Calculated properties

Task: estimate the GFN1-xTB (tight binding) result for Ga4AlAs5 (space group I-4).
Answer: bulk modulus 54 GPa

Q: What does MACE-MPA-0+D3(BJ) (machine-learned potential) give for CdPbO2 (space group P4mm)?
A: The lowest optical phonon at the zone centre (negative if imaginary) is 85.72 cm⁻¹.

Task: estimate the WC result for cubic perovskite SrSnO3.
Answer: electron effective mass 0.16 electron masses

Q: What does DFT-PBEsol give for As1 Ga1 In1 P1 (space group R3m) (+1% equibiaxial strain in (0001))?
A: The volume is 24.4 Å³ per atom.

Task: estimate the GFN1-xTB (tight binding) result for CuPt-ordered InGaP2 (space group R3m) (-2.4% equibiaxial strain in (10-10)).
Answer: energy relative to the unstrained cell 11.61 meV/atom and mean in-plane stress, positive in tension -3.276 GPa

Q: What does DFT (LDA) give for Al3 In1 Se6 (space group Cm)?
A: The electron effective mass is 0.11 electron masses.

Task: estimate the vdW-DF-C09 result for Sb10 Se3 (space group R-3m).
Answer: volume 29.5 Å³ per atom

Q: What does DFT-PBEsol give for Ba2 O6 Sc1 Ta1 (space group P4/mmm) (remark: doubtful)?
A: The electron effective mass is 0.43 electron masses.

Task: estimate the DFT-PBEsol result for Hf1 Os1 (space group Pm-3m) (remark: doubtful).
Answer: mean Fermi velocity 6.961 10⁵ m/s

Task: estimate the DFT-r2SCAN result for La1 Lu1 O3 (space group P3m1) (remark: doubtful).
Answer: hole mass (harmonic mean over directions) 1.186 m_e

Q: What does optB88-vdW give for LaGaO3 (space group Pm-3m) (remark: doubtful)?
A: The hole mass (harmonic mean over directions) is 0.972 m_e.

Q: What does DFT-PBEsol give for rock-salt BaSe (space group Fm-3m) (at 1 GPa)?
A: The lattice constant a is 6.499 Å, the density is 5.234 g/cm³, the mean distance to the nearest neighbour is 3.249 Å, the shortest distance from Se to its first shell of neighbours is 3.249 Å, the longest distance from Se to its first shell of neighbours is 3.249 Å and the change in volume is -2.317 %.
In experiments on BaSe (B1, Fm-3m) at ambient pressure, the density is 5.02 g/cm³. In experiments on BaSe (Fm-3m) at ambient pressure, a = 6.6 Å.

Task: estimate the DFT (LDA) result for Bi1 Br1 Sb1 (space group Cm).
Answer: formation energy -0.36 eV per atom

Q: What does TPSS give for Ba2 La1 O6 Ta1 (space group P4/mmm)?
A: The formation energy is -2.89 eV per atom.

Task: estimate the PBE+U result for Ni2VP2O9 (space group I4cm).
Answer: largest spin moment on one atom 1.810 μB

Task: estimate the SCAN result for Co3 Fe1 (space group Pm-3m).
Answer: density of states within about 0.2 eV of the Fermi level 0.593 states/eV per atom, mean Fermi velocity 4.810 10⁵ m/s, spin polarisation near the Fermi level -58.58 % and largest spin moment on one atom 2.889 μB